Calculated properties

compound; space group; case; theory; remark; volume per atom [Å³ per atom]; experimental value
cubic intermetallic CrRuFeGa; #216; -; DFT (PBEsol); -; 12; -
tetragonal intermetallic CdCu8; #139; -; r2SCAN+SOC; -; 12; -
monoclinic ScGa2AlN4 (scandium gallium aluminum nitride); #6; -; DFT (r2SCAN); -; 12; -
hexagonal intermetallic Y2Ag; #189; under 1 GPa; DFT (r2SCAN); -; 27; -
monoclinic C5H4N2O2; #11; -1% uniaxial strain parallel to [010]; HSE06+D3; -; 10; unstrained C5H4N2O2 (P21/m): volume 10.17 Å³/atom (293 K, diffraction)
cubic intermetallic LaMg5; #216; -; r2SCAN+SOC; -; 26; -
monoclinic As2SO5; #8; under 5 GPa; DFT (PBEsol); doubtful: it relaxed to a cell whose proportions differ from the given one's by over 8%; 12; -
tetragonal intermetallic Ru3Co3Ni; #107; (001) biaxial strain, ε = -3%; DFT (PBEsol); -; 11; -
tetragonal intermetallic SrCu4Sn2; #140; -; HISS; -; 19; -
monoclinic Cs2UO2Cl4 (cesium uranyl chloride); #12; (010) biaxial strain, ε = +4.5%; PET-OMat-S+D3(BJ) (machine-learned potential); -; 31; unstrained Cs2UO2Cl4 (C2/m): volume 28.39 Å³/atom (20 K, diffraction)
tetragonal Ba2Hg2AsSbF2; #99; -; DFT (PBEsol); -; 24; -
rhombohedral intermetallic Sr2PtNi3; #166; -; MACE-MPA-0 (machine-learned potential); -; 18; -
Cu2Al3; P-3m1; +0.8% uniaxial strain along [1-100]; DFT (PBEsol); -; 15; -
tetragonal intermetallic Sc2AgCu2; #139; -; DFT (PBEsol); -; 16; -
orthorhombic VWB4 (vanadium tungsten boride); #47; -2% uniaxial strain parallel to [100]; DFT (PBEsol); -; 8; -
orthorhombic Hf3MoCo2Ge3 (hafnium molybdenum cobalt germanide); #38; -; SevenNet-0 (machine-learned potential); -; 16; -